Benchmark for orthorhombic CsO4I (Pnma)

Density. Calculations give 3.985 g/cm³ with DFT-HSE06. In the lab it is 4.26 g/cm³ and 4.259 g/cm³ (288 K).

Volume. Calculations give 20.13 Å³/atom with r2SCAN+rVV10, 23.1 Å³/atom with PET-OMat-S (machine-learned potential), 21.22 Å³/atom with DFT-r2SCAN, 22.49 Å³/atom with DFT-HSE06 and 21.08 Å³/atom with DFT-PBEsol. Measurements give 21.20 Å³/atom (diffraction).